LiPtCd2 (space group Fm-3m) was studied in PBEsol, where its V/N equals 16.7 Å³ per atom. In2AlN3 (space group P-3m1) (ε_[11-20] = +2.4%, uniaxial) was studied in PBE, where its hole conductivity effective mass (directional harmonic mean) equals 0.627 m_e. Within PBE, InGa5P3As3 (space group P3m1) (at 1.5 GPa) is found to have a V/N of 22.7 Å³ per atom. Within WC, Pd4SiGe3 (space group I4mm) is found to have a V/N of 15.3 Å³ per atom. Ta2Nb4AsP5 (space group Cm) (ε_[001] = +1%, uniaxial) was studied in PET-MAD-S 1.6 (machine-learned potential), where its V/N equals 16.2 Å³ per atom. Within PBE, L12 NbCo3 (under an applied pressure of 7.5 GPa) is found to have a V/N of 11.7 Å³ per atom. HgCd4Te5 (space group I-4) was studied in HSE06@PBE, where its theoretical smallest valence-to-conduction band gap at the same k-point equals 1.029 eV. As measured, HgCd4Te5 (alloy, F-43m) has a band gap of 1.05 eV (300 K, optical transmission). Within PBEsol, Cs2Pb2I3Br3 (space group Pmm2) is found to have a theoretical smallest valence-to-conduction band gap at the same k-point of 1.361 eV. Measurements on Cs2Pb2I3Br3 (alloy, Pnma) find a band gap of 2.17 eV (film, 295 K, optical absorption). Within rSCAN, HfZrN2 (space group P4/mmm) (remark: doubtful: it includes the strain energy of another functional's geometry) is found to have an E_f of -2.00 eV/atom. Within HSE06@PBE, In2Al5BN8 (space group P3m1) (under an applied pressure of 4.5 GPa) is found to have a theoretical smallest valence-to-conduction band gap at the same k-point of 2.131 eV. Within PBEsol, Sn2GeC (space group I212121) (biaxially strained by +3.6% in the (001) plane) is found to have a V/N of 21.4 Å³ per atom. Pb3CGe2 (space group Cm) was studied in PBE (remark: doubtful: it includes the strain energy of another functional's geometry), where its E_f equals 0.77 eV/atom.